Simulation summary

Calculations on orthorhombic ordered In0.5Al0.5P0.5As0.5 (#25) with rSCAN yield a calculated lowest direct band-gap energy E_dir of 1.551 eV. With optB88-vdW, we obtain for trigonal GeIn3SbSe7 (#156) (-1.5% (0001) biaxial strain) (remark: doubtful: the gap is so narrow that the bands may be crossed or inverted) a calculated lowest direct band-gap energy E_dir of 0.590 eV. With RPBE, we obtain for monoclinic Cd5ZnSSe5 (#6) (+3.6% [010] uniaxial strain, lateral dimensions fixed) a calculated lowest direct band-gap energy E_dir of 0.626 eV. Calculations on monoclinic BaSO3 (#11) with HSE06@PBE yield a calculated lowest direct band-gap energy E_dir of 5.834 eV. Calculations on 2H-AgInO2 (#194) with HSE06@PBE yield a calculated lowest direct band-gap energy E_dir of 2.315 eV. As measured, AgInO2 (3-layer polytype, R-3m) has a smallest direct gap of 3.0 eV (powder, diffuse reflectance). Calculations on trigonal Mg2ZnO3 (#164) ((11-20) biaxial strain, ε_∥ = +1%, ε_⊥ = 0) with HSE06@PBE yield a calculated lowest direct band-gap energy E_dir of 4.884 eV. With GFN1-xTB (tight binding), we obtain for GeSi4C5 (I-4m2) (-1.2% uniaxial strain along [110]) a calculated lowest direct band-gap energy E_dir of 2.283 eV. With GGA-PBE, we obtain for BaBe3O4 (P-62c) a calculated lowest direct band-gap energy E_dir of 4.352 eV.